DFT results

| Crystal | Space group | Case | Functional | Result | observed |
|---|---|---|---|---|---|
| Ag(BF4)F2 | P-1, triclinic | - | DFT-HSE06 | theoretical smallest valence-to-conduction band separation at the same k-point 2.07 eV; theoretical SOC-corrected band gap 1.99 eV | - |
| Ba20AgW6ReO42 | R-3, rhombohedral | - | r2SCANh | theoretical smallest valence-to-conduction band separation at the same k-point 2.66 eV; theoretical SOC-corrected band gap 2.51 eV; ρ 7.05 g/cm³; decomposition energy ΔEd (compound minus competing phases) 16 meV/atom | - |
| Cs3Cu2AlSn2S8 | P422, tetragonal | - | DFT-HSE06 | theoretical smallest valence-to-conduction band separation at the same k-point 2.67 eV; ρ 3.54 g/cm³; decomposition energy ΔEd (compound minus competing phases) 23 meV/atom | - |
| ZnSiP2 | Pna21 | - | DFT-HSE06 | theoretical smallest valence-to-conduction band separation at the same k-point 2.24 eV; ρ 3.37 g/cm³; decomposition energy ΔEd (compound minus competing phases) 6 meV/atom | ZnSiP2 (I-42d): smallest direct gap 2.96 eV (298 K), density 3.39 g/cm³ (X-ray) |
| Mg4NiO6 (magnesium nickel oxide) | C2/m, monoclinic | spin-restricted | DFT-HSE06 | theoretical smallest valence-to-conduction band separation at the same k-point 3.21 eV; ρ 3.97 g/cm³ | - |
| KS9 (potassium sulfide) | P21, monoclinic | - | DFT-HSE06 | theoretical smallest valence-to-conduction band separation at the same k-point 2.58 eV | - |
| In6S7 | P21/m | - | DFT-HSE06 | theoretical smallest valence-to-conduction band separation at the same k-point 0.92 eV; theoretical SOC-corrected band gap 0.92 eV; ρ 4.96 g/cm³; decomposition energy ΔEd (compound minus competing phases) 39 meV/atom | band gap 0.64 eV (single crystal, electrical conductivity and Hall coefficient against temperature) |
| InSbO4 | P4/m | - | DFT-HSE06 | theoretical smallest valence-to-conduction band separation at the same k-point 3.25 eV | - |
| NaTaOCl4 | C2, monoclinic | - | DFT-HSE06 | theoretical smallest valence-to-conduction band separation at the same k-point 4.10 eV | - |
| BiAlSnO6 (bismuth aluminum tin oxide) | P42nm, tetragonal | - | DFT-HSE06 | theoretical smallest valence-to-conduction band separation at the same k-point 2.03 eV | - |
| PaVO5 | Pba2 | - | DFT-r2SCAN | theoretical smallest valence-to-conduction band separation at the same k-point 2.56 eV | - |
| BaCaCdGa2GeO8 | Pc, monoclinic | - | DFT-HSE06 | theoretical smallest valence-to-conduction band separation at the same k-point 4.20 eV | - |
| LiBi3SiO7 | P63, hexagonal | - | DFT-HSE06 | theoretical smallest valence-to-conduction band separation at the same k-point 4.28 eV; ρ 7.80 g/cm³; decomposition energy ΔEd (compound minus competing phases) 56 meV/atom | - |
| GeWO4 | P213, cubic | - | DFT-HSE06 | theoretical smallest valence-to-conduction band separation at the same k-point 5.11 eV; ρ 4.62 g/cm³; decomposition energy ΔEd (compound minus competing phases) 78 meV/atom | - |
| ZnGaAlO4 | P4122 | - | DFT-r2SCAN | theoretical smallest valence-to-conduction band separation at the same k-point 4.00 eV; theoretical SOC-corrected band gap 3.95 eV | - |
| Cu3ZnAlSnO6 | C2 | - | DFT-HSE06 | theoretical smallest valence-to-conduction band separation at the same k-point 2.39 eV; theoretical SOC-corrected band gap 2.36 eV | - |
| CaCdIn4Se4S4 | F-43m | - | DFT-HSE06 | theoretical smallest valence-to-conduction band separation at the same k-point 1.66 eV | - |
| CsKAu2 | Pmmn | - | DFT-HSE06 | theoretical smallest valence-to-conduction band separation at the same k-point 0.26 eV; theoretical SOC-corrected band gap 0.23 eV | - |
| Ba2ZnO3 (barium zinc oxide) | Imm2, orthorhombic | - | DFT-HSE06 | theoretical smallest valence-to-conduction band separation at the same k-point 2.89 eV | - |
| BaGeSi5N8 | Cm, monoclinic | - | DFT-HSE06 | theoretical smallest valence-to-conduction band separation at the same k-point 4.91 eV; theoretical SOC-corrected band gap 4.64 eV; ρ 4.18 g/cm³; decomposition energy ΔEd (compound minus competing phases) 17 meV/atom | - |
| Li3Ga2N3 (lithium gallium nitride) | P63mc, hexagonal | - | DFT-HSE06 | theoretical smallest valence-to-conduction band separation at the same k-point 2.23 eV; theoretical SOC-corrected band gap 2.22 eV; ρ 4.37 g/cm³; decomposition energy ΔEd (compound minus competing phases) 69 meV/atom | - |
| CrTa2Re2O15 (chromium tantalum rhenium oxide) | C2, monoclinic | - | DFT-HSE06 | theoretical smallest valence-to-conduction band separation at the same k-point 2.60 eV | - |
| KNaTiGeO5 | P4/nmm, tetragonal | - | DFT-HSE06 | theoretical smallest valence-to-conduction band separation at the same k-point 5.32 eV; theoretical SOC-corrected band gap 5.20 eV | - |
| Be4TeO7 | F-43m, cubic | - | DFT-HSE06 | theoretical smallest valence-to-conduction band separation at the same k-point 3.53 eV; theoretical SOC-corrected band gap 3.53 eV | - |
| Li2MgGeSe4 | I-42m | - | DFT-HSE06 | theoretical smallest valence-to-conduction band separation at the same k-point 2.77 eV; theoretical SOC-corrected band gap 2.64 eV | - |
| tetradymite-type Sb2Te2Se | - | - | DFT-HSE06 | theoretical smallest valence-to-conduction band separation at the same k-point 0.36 eV | band gap 0.34 eV (296 K, optical transmission) |
| monoclinic Gd2Mo3O12 | - | - | DFT-HSE06 | theoretical smallest valence-to-conduction band separation at the same k-point 4.99 eV; ρ 5.52 g/cm³; decomposition energy ΔEd (compound minus competing phases) 28 meV/atom | Gd2Mo3O12 (phase not stated): density 4.58 g/cm³ (single crystal) |
| GaOBr | Pca21, orthorhombic | - | HSE06+D3 | theoretical smallest valence-to-conduction band separation at the same k-point 3.33 eV; theoretical SOC-corrected band gap 3.22 eV; ρ 4.37 g/cm³; decomposition energy ΔEd (compound minus competing phases) 2 meV/atom | - |
| WSeS | Pnnm, orthorhombic | - | DFT-HSE06 | theoretical smallest valence-to-conduction band separation at the same k-point 1.78 eV | WSeS (alloy, P63/mmc): optical gap 1.77 eV (1 layer, micro-photoluminescence peak) |
| AgCu2TaTe4 (silver copper tantalum telluride) | P-42m, tetragonal | - | DFT-HSE06 | theoretical smallest valence-to-conduction band separation at the same k-point 2.28 eV | - |
| Cu2CdSnTe3S | Cm, monoclinic | - | DFT-HSE06 | theoretical smallest valence-to-conduction band separation at the same k-point 0.73 eV | - |
| MgVO2 (magnesium vanadium oxide) | P2/m, monoclinic | - | DFT-HSE06 | theoretical smallest valence-to-conduction band separation at the same k-point 3.26 eV | - |